First-principles data

Crystal, Symmetry, System, Method, Remark, Static dielectric constant, measured
Cs₂TeF₄Br₂, "I4/mmm, no. 139", -, PBEsol, -, 6.8, -
HgMoO₄, "C2/c, no. 15", ε_biax = -1.2% in the (100) plane, PBEsol, -, 13.2, -
KGeO₆I, "P312, no. 149", "ε_[11̄00] = +2.4%, uniaxial", PBEsol, -, 7.7, -
Rb₂K₂SrCa₃Sb₄, "Fmm2, no. 42", -, PBEsol, -, 13.5, -
GaN, -, ε_biax = +2% in the (101̄0) plane, r2SCAN, -, 10.4, unstrained GaN (P63mc): static permittivity = 9 (300 K)
Li₂CdI₄, "P4̄2m, no. 111", "(001)-plane biaxial strain: +2.4%, cell clamped out of plane", r2SCAN, -, 5.6, -
In₂Al₃N₅, "R3m, no. 160", ε_biax = +1% in the (0001) plane, r2SCAN, -, 10.0, -
SrCu₂O₂, "I4₁/amd, no. 141", -, r2SCAN+D4, -, 13.3, -
Be₂SnSiAs₄, "I4̄, no. 82", -, PBEsol, doubtful, 13.8, -
γ-TeO₂, "P2₁2₁2₁, no. 19", "[010], [001] shear strain component = +4.5%", PBEsol, -, 17.7, "unstrained TeO2 (P41212): static permittivity = 23.4 (single crystal, 298 K)"
Zn₂SnGeP₄, "I4̄, no. 82", "[100], [001] shear strain component = +2.4%", PBEsol, doubtful, 14.4, -
MgCdAl₄O₈, "F4̄3m, no. 216", -, PBEsol+D4, -, 8.7, -
SrPtO₃, "Cmcm, no. 63", -, r2SCAN, -, 11.9, -
CaWO₄, "P2/c, no. 13", ε_biax = +1.6% in the (100) plane, PBEsol, -, 14.3, "unstrained CaWO4 (I41/a): static permittivity = 10.7 (powder, microwave permittivity measurement)"
BaSiN₂, "I4̄2d, no. 122", ε_biax = +0.8% in the (110) plane, r2SCAN, -, 25.6, -
Ag₃TaSSe₃, "R3m, no. 160", ε_biax = -1.5% in the (0001) plane, PBEsol, -, 6.0, -
Mg3Nb2O8, C2/m, -, r2SCAN, -, 8.5, -
Pb3CdSe4, C2/m, -0.75% biaxial strain in the (010) plane, r2SCAN, doubtful, 111.6, -
CsCdTlCl6, P312, -, r2SCAN, -, 6.8, -
Li₂ZnGeS₄, "I4̄2m, no. 121", -, r2SCAN, -, 7.4, -
BAl₂N₃, "Cc, no. 9", -, PBEsol, -, 9.4, -
CaLaLiS3, C2/m, -, PBEsol, -, 24.8, -
CaMg₂H₆, "P4/mmm, no. 123", -, r2SCAN+D3(BJ)-ATM, -, 11.8, -
MgP₂O₆, "P3̄1m, no. 162", -, PBEsol, -, 8.9, -
Sc₂CuAgSe₄, "Cm, no. 8", at 1.5 GPa, PBEsol, doubtful, 20.7, -
RbLi₂BiBr₃Cl₃, "P1, no. 1", ε_biax = -1% in the (100) plane, r2SCAN, -, 9.5, -
Ti₂N₂O, "Cmc2₁, no. 36", -, PBEsol, -, 11.8, -
Mg₂Si₂PSb₂As, "C2, no. 5", -, PBEsol, doubtful, 14.2, -
Ba4N2HBr, R-3m, +0.75% biaxial strain in the (0001) plane, PBEsol, doubtful, 98.1, -
Fr₂LiScBr₂Cl₄, "I4/mmm, no. 139", -, PBEsol, -, 26.3, -
Ga₂S₂Te, "I4₁md, no. 109", -, PBEsol, -, 9.6, -
Li₂AgBiBr₆, "R3, no. 146", -, PBEsol, -, 14.0, -